Calculated properties

[PET-OMAD-S (machine-learned potential)] zinc-blende boron nitride, under 20 GPa: bulk modulus B = 445 GPa; vs measured: BN (cubic, F-43m) at ambient pressure: bulk modulus = 387 GPa
[PBEsol] SrAgP (P63/mmc): bulk modulus B = 63 GPa
[CHGNet 0.3.0 (machine-learned potential)] Ta3Mo (P4/mmm, no. 123): bulk modulus B = 194 GPa
[PET-OMAD-S (machine-learned potential)] CsCl-type cobalt aluminide, under 6 GPa: bulk modulus B = 206 GPa; vs measured: CoAl (Pm-3m) at ambient pressure: bulk modulus = 162 GPa
[PBE] CsCl-type YTl: bulk modulus B = 56 GPa
[PBEsol] PdPtGe (I-4m2, no. 119): bulk modulus B = 182 GPa
[PBEsol] fcc lead, under 4 GPa: bulk modulus B = 66 GPa; vs measured: Pb (fcc (cF4), Fm-3m) at ambient pressure: bulk modulus = 41.9 GPa (300 K, ultrasonic measurement)
[PET-OMAD-S (machine-learned potential)] layered LiRhO2 (R-3m): bulk modulus B = 121 GPa
[PET-MAD-S 1.6 (machine-learned potential)] WIrGe2 (Fm-3m, no. 225): bulk modulus B = 221 GPa
[PBEsol] L21 NbNi2Al: bulk modulus B = 199 GPa
[PBEsol] CdTe (cadmium telluride), (110) plane strained biaxially by -1%: bulk modulus B = 44 GPa; vs measured: unstrained CdTe (cubic, F-43m): bulk modulus = 42.4 GPa (298 K)
[PBE] NaLi3H4 (Pm-3m, no. 221): bulk modulus B = 32 GPa
[PET-OMAD-S (machine-learned potential)] MgZnTe2 (R3m, no. 160): bulk modulus B = 41 GPa
[PBEsol] rock-salt barium sulfide (Fm-3m, no. 225): bulk modulus B = 47 GPa; vs measured: bulk modulus = 55.1 GPa (diamond-anvil powder XRD)
[PET-OMAD-S (machine-learned potential)] CrB-type CaSi (Cmcm): bulk modulus B = 54 GPa
[PBEsol] InAs (indium arsenide): bulk modulus B = 56 GPa; vs measured: bulk modulus = 59.1 GPa (300 K)
[PET-OMAD-S (machine-learned potential)] fluorite-type platinum dialuminide: bulk modulus B = 133 GPa
[PBEsol] LiAg2Al (Fm-3m): bulk modulus B = 87 GPa
[MACE-MPA-0 (machine-learned potential)] TaCoCuAl (P4mm, no. 99): bulk modulus B = 181 GPa
[PET-MAD-S 1.6 (machine-learned potential)] SiTiN2 (R-3m, no. 166): bulk modulus B = 258 GPa
[PET-OMAD-S (machine-learned potential)] half-Heusler lithium zinc nitride: bulk modulus B = 123 GPa
[PBEsol] CdCuSi (P63/mmc, no. 194): bulk modulus B = 90 GPa
[PBEsol] rutile germanium dioxide (P42/mnm, no. 136), (001) plane strained biaxially by +1%: bulk modulus B = 209 GPa; vs measured: unstrained GeO2 (rutile structure, P42/mnm): bulk modulus = 257.6 GPa (298 K, adiabatic)
[PBEsol] half-Heusler LuPtSb: bulk modulus B = 116 GPa